r2SCAN run on AlInWO₆ in P312, -1% biaxial strain in the (10-10) plane (remark: without LO-TO splitting) finished: highest-frequency Γ mode without LO–TO splitting = 863 cm⁻¹
GFN1-xTB (tight binding) run on ordered Si₀.₅Ge₀.₅ in Fmmm, at 3 GPa (remark: without LO-TO splitting) finished: highest-frequency Γ mode without LO–TO splitting = 477 cm⁻¹; vs observed: Si0.5Ge0.5 (diamond-type random alloy, Fd-3m): highest zone-centre phonon 490 cm⁻¹ (film, 300 K, Raman scattering)
PBEsol run on AgAuSn₂ in P4/mmm, on the lattice of AgInSn2 (remark: without LO-TO splitting) finished: highest-frequency Γ mode without LO–TO splitting = 77 cm⁻¹
PBEsol run on hafnium dioxide in C2/m (remark: doubtful: two programs disagree under PBEsol; without LO-TO splitting) finished: highest-frequency Γ mode without LO–TO splitting = 848 cm⁻¹; vs observed: HfO2 (P21/c): highest zone-centre phonon 773 cm⁻¹ (Raman scattering)